| Formula | Symmetry | System | Functional | Remark | Result | observed |
|---|---|---|---|---|---|---|
| double perovskite InKCs2F6 | - | - | OFR2 | - | V/N 19.4 Å3/atom | - |
| InCuNi | No. 216 | lattice parameters set to NiAuIn values | DFT (r2SCAN) | - | avg. NN distance r_NN 2.601 Å; average nearest-neighbor distance at the 4-coordinate Cu site 2.601 Å | - |
| discandium carbide | No. 164 | biaxial ε_∥ = +0.5%, (0001) plane | WC | - | density of states within about 0.2 eV of the Fermi energy 0.933 states/eV per atom; average Fermi velocity 2.097 10⁵ m/s; strain energy 0.723 meV per atom; mean in-plane stress σ_∥ (positive = tensile) 1.217 GPa | - |
| ZnSiSb2 | No. 122 | - | DFT (r2SCAN) | - | softest optical mode frequency at q = 0 (negative if unstable) 60.23 cm⁻¹ | - |
| PtPdRhZr | No. 47 | - | BEEF-vdW | - | S-wave velocity of the polycrystalline material 2.699 km s⁻¹; θ_D from elastic constants 353.3 K | - |
| magnesium telluride | No. 216 | [001]–[110] shear strain: +4.5% | r2SCAN50 | - | theoretical E_g^dir 5.352 eV | unstrained MgTe (F-43m): band gap 3.6 eV |
| GeGa2O4 | Ama2 | -1% biaxial strain in the (010) plane | DFT (r2SCAN) | - | cell length a 8.202 Å; b lattice parameter 9.862 Å; cell parameter along the c axis 5.027 Å; mass density 4.510 g/cm³; avg. NN distance r_NN 1.832 Å; d_min(Ga–first shell) 1.782 Å | - |
| ordered Ge0.625Si0.375 | No. 215 | - | PBEsol on HSE06 bands with spin–orbit coupling | - | direction-averaged μ_e at 300 K 1062 cm²/Vs; hole mobility at 300 K averaged over x, y and z 1521 cm²/Vs | - |
| Hg3S2Se | No. 5 | - | HSE06+D3(BJ) | - | V/N 23.6 Å3/atom | - |
| SnHfSe2Te2 | No. 164 | under uniaxial strain of -3.6% in the [0001] direction | HSE12s | - | density of states within about 0.2 eV of the Fermi energy 0.112 states/eV per atom | - |
| MoW4Nb | No. 12 | - | DFT-PBEsol | - | V/N 15.9 Å3/atom | - |
| Mo2RuNi | Cmmm | - | DFT-PBEsol | - | relative energy E_rel (reference: P4/mmm structure) 50.61 meV per atom; Voigt-Reuss-Hill Poisson ratio ν_VRH 0.308; polycrystalline longitudinal elastic wave velocity v_l 6.472 km s⁻¹; S-wave velocity of the polycrystalline material 3.407 km s⁻¹; θ_D from elastic constants 475.2 K | - |
| ordered Mg0.2Cd0.8Se | No. 160 | - | AM05 | - | theoretical E_g^dir 0.903 eV | - |
| FeEu2H6 | No. 225 | - | PBEsol+U | - | softest optical mode frequency at q = 0 (negative if unstable) 107.1 cm⁻¹ | - |
| BaTeF6 | Fm-3m | - | DFT-PBEsol | doubtful: two programs disagree under PBEsol | CBM effective mass 1.32 m0 | - |
| TiGe | No. 194 | - | rSCAN | - | V/N 17.2 Å3/atom | - |
| hexagonal titanium diboride | - | - | DFT-PBEsol | - | V/N 8.4 Å3/atom | volume 8.55 Å³/atom (diffraction) |
| Si5Ge | No. 119 | - | DFT (r2SCAN) | - | theoretical E_g^dir 0.794 eV | - |
| molybdenum | - | ε = +3% along [001], all other strain components zero | AM05 | - | resistivity–mean free path product in the basal plane 6.112 10⁻¹⁶ Ω m²; ρλ figure of merit for c-axis transport 6.125 10⁻¹⁶ Ω m²; strain energy 20.85 meV per atom; axial stress under uniaxial loading (tensile positive) 13.89 GPa | - |
| NaLiAg2HfS4 | P-42m | +2% biaxial strain in the (001) plane | MVS | - | theoretical band gap E_g 2.59 eV | - |
| Al4Se3S3 | Cm | -0.5% uniaxial strain along [001] | r2SCAN+D3(BJ) | - | largest S–ligand distance in the first coordination shell 2.370 Å; mean transverse normal strain 0.117 % | - |
| Al2InAs2P | No. 6 | - | DFT-PBEsol | without LO-TO splitting | highest-frequency Γ mode without LO–TO splitting 425 cm⁻¹ | - |
| ordered BaLaAgSe0.5S2.5 | No. 8 | - | DFT (LDA) | - | theoretical band gap E_g 1.11 eV | - |
| tellurium(VI) oxide | No. 167 | +1.6% (10-10) biaxial strain, out-of-plane dimension fixed | hybrid DFT (HSE06) | - | theoretical E_g^dir 2.627 eV | - |